Computed values

a learned potential, at 300 K with vibrations, on a structure that the potential relaxed and DFT didn't gives Zr26YP27 (Fm-3m, No. 225) a volume at room temperature from a machine-learned potential including vibrational effects of 18.38 A^3/atom.
r2SCAN+U predicts that Mo15BiCa16O48 (P1, No. 1) has a largest atom-resolved magnetic moment of 1.65 μB, a magnetic polarization J of 0.04 T and an energy by which FM order is favored over the best competing order of -21 meV per magnetic atom.
r2SCAN+U gives the VLuO3 perovskite(121) surface (remark: with the H2O split) an E_ads(H2O) on a metal or metalloid ion of -1.57 eV and a H2O adsorption energy minus NH3 adsorption energy on a metal/metalloid cation of -0.16 eV.
r2SCAN+rVV10 predicts that a neutral vacancy on the Se sublattice in Al2CdSe4 (Fd-3m, No. 227) has a change in total supercell magnetisation on introducing a vacancy of 0.00 μB.
r2SCAN+rVV10 gives CsCl-type SrTe (Pm-3m) a calculated bandgap energy of 0.84 eV. In experiments on SrTe (Fm-3m), the smallest direct gap is 3.6 eV (optical spectroscopy).
r²SCAN gives the Ba5B3O9CN(010) surface (C2221, No. 20) a surface formation energy of 0.75 J/m².
r2SCAN+rVV10 predicts that Sc3Si2 (P4/mbm, No. 127) has a shear elastic modulus of 69 GPa and a Young modulus of 167 GPa.
DD-RSH-CAM with spin-orbit coupling predicts that Mg2Ga2S5 (P-3m1) has a calculated bandgap energy of 2.96 eV.
r2SCAN+rVV10 gives VSn7Zn8Ag16Te8S24 (Cm, No. 8) a shear elastic modulus of 16 GPa and a Young modulus of 45 GPa.
DD-r2SCANH predicts that BeLiP (P4/nmm, No. 129) has an E_g^dir − E_g (DD-r2SCANH) of 0.47 eV.
r²SCAN predicts that In5RuEu (P4/mmm, No. 123) has a largest atom-resolved magnetic moment of 6.80 μB, a magnetic polarization J of 0.00 T, an abs(P(E_F)) of 0.00 % and an energy by which FM order is favored over the best competing order of -22 meV per magnetic atom.
HSE predicts that LiGeTe2 (P-1, No. 2) has a calculated bandgap energy of 0.98 eV.
HSE predicts that GaSb24As7S48 (Cm) has a calculated electronic band gap E_g with SOC included of 1.90 eV.
GGA-PBEsol predicts that Ta2TiSe4 (C2/m, No. 12) (remark: the magnetic order is undecided) has a largest atom-resolved magnetic moment of 0.72 μB, a magnetic polarization J of 0.00 T, an abs(P(E_F)) of 0.00 % and an energy by which FM order is favored over the best competing order of -3 meV per magnetic atom.
r2SCAN+U+rVV10 predicts that TlCuSO5H (P21/m, No. 11) has a formation enthalpy of -1.29 eV per atom.
HSE gives LN-type SnZnO3 an average volume per atom of 11.2 A^3/atom.